Simulation summary

1. antifluorite lithium sulfide (Fm-3m): DFT (PBEsol) (remark: without LO-TO splitting) highest-frequency Γ mode without LO–TO splitting 385 1/cm [measured: highest zone-centre phonon 373 cm⁻¹ (powder, Raman spectroscopy)]